Simulation summary

compound  symmetry  case  theory  remark  result  expt.
rhombohedral ZnMo₃Ta₃Ge  R3  under uniaxial strain of +1.6% in the [0001] direction  DFT (PBE)  -  volume per atom 16.3 Å3/atom  -
tetragonal CoBa₂Si₂O₇  P4̄2₁m  -  DFT (PBEsol)  -  net magnetic moment μ 0.25 μ_B/atom  -
orthorhombic Ru₃MoTa₂Si₃  Amm2  -  DFT (PBEsol)  -  volume per atom 14.2 Å3/atom  -
monoclinic InGa₂BP₄  Pm  -  DFT (PBEsol)  -  mean distance between the P site and its first-shell neighbors 2.269 Å  -
rhombohedral Mg₃PbS₄  R3m  -  r2SCAN meta-GGA  doubtful  hole effective mass (harmonic mean over directions) 2.359 m_e  -
cubic SrSnO3  Pm-3m  at 10 GPa  DFT (PBEsol)  -  electron effective mass m* 0.23 m_e  -
monoclinic Ge₂SiN₄  Cc  at a pressure of 16 GPa  DFT (PBEsol)  -  cell length a 6.577 Å; b-axis lattice constant 9.250 Å; lattice parameter c 5.660 Å; crystal density 5.428 g/cc; nearest-neighbor distance averaged over all atoms 1.752 Å; shortest Ge–neighbor distance in the first coordination shell 1.792 Å  -
cubic WHf₃C₄  Pm3̄m  -  DFT-LDA  -  DOS within ~0.2 eV of EF 0.298 states/eV per atom  -
tetragonal CoMnTaSc  P4mm  -  DFT (PBEsol)  -  average Fermi velocity 2.545 10⁵ m/s; maximum spin magnetic moment on a single atom 0.036 Bohr magnetons  -
In2SeS  -  sheet, +3% biaxial strain in its plane  DFT (PBE)  -  electron effective mass m* 0.20 m_e  -
orthorhombic GaBNP  Amm2  -  rVV10  doubtful  DOS within ~0.4 eV of EF 0.094 states/eV per atom  -
Cs4BiTaCl12  P-3m1  -  PET-MAD-S 1.6+D3(BJ) (machine-learned potential)  -  bulk modulus B 12 GPa  -
orthorhombic Zr₃HfSi₄  Pmmn  in the unit cell of HfTi₃Si₄  DFT (PBEsol)  -  DOS within ~0.4 eV of EF 0.433 states/eV per atom  -
LaTe₂I₂  -  freestanding sheet  HSE06@PBE  -  calculated VBM–CBM gap 1.76 eV  -
hexagonal CuAl  P6̄m2  biaxially strained by +1.6% in the (0001) plane  EAM (force field)  doubtful: it relaxed to a cell whose proportions differ from the given one's by over 8%; without LO-TO splitting  ω_max(Γ) 291 1/cm  -
cubic Ta₃SiC₄  P4̄3m  -  rev-vdW-DF2  -  DOS within ~0.2 eV of EF 0.552 states/eV per atom  -
AuCu3-type In₃Sc  Pm3̄m  -  optB86b-vdW  -  bulk modulus B 61 GPa  -
tetragonal Cu₂CeGe₂  I4/mmm  -  DFT-LDA  -  volume per atom 16.5 Å3/atom  -
orthorhombic silicon(IV) selenide  -  (100) plane strained biaxially by +3%, remaining dimensions unchanged  GLLB-SC  -  hole effective mass (harmonic mean over directions) 1.460 m_e  -
PbCl₂ (plumbous chloride)  -  freestanding sheet  DFT-LDA  -  mean 2D Young's modulus 14.67 N/m  -
tetragonal HfTiO₄ (hafnium titanate)  P4̄m2  -  r2SCAN meta-GGA  doubtful: it includes the strain energy of another functional's geometry  heat of formation -3.50 eV per atom  HfTiO4 (orthorhombic alpha-PbO2 type, disordered, Pbcn): formation enthalpy -2034 kJ/mol (powder, 298 K, oxide-melt solution calorimetry with tabulated oxide enthalpies)
HfVO4  P21  +3% biaxial strain in the (010) plane  DFT (PBEsol)  -  DOS within ~0.4 eV of EF 0.387 states/eV per atom; spin polarization near the Fermi level 96.93 %; maximum spin magnetic moment on a single atom 0.994 Bohr magnetons  -
rhombohedral Mn₂P₂S₃Se₃  R3  -  r²SCAN+rVV10  -  volume per atom 21.8 Å3/atom  -
rhombohedral ScBN₂  R3m  in the unit cell of InBN₂  HSE06 hybrid DFT  -  calculated minimum vertical band gap 3.874 eV  -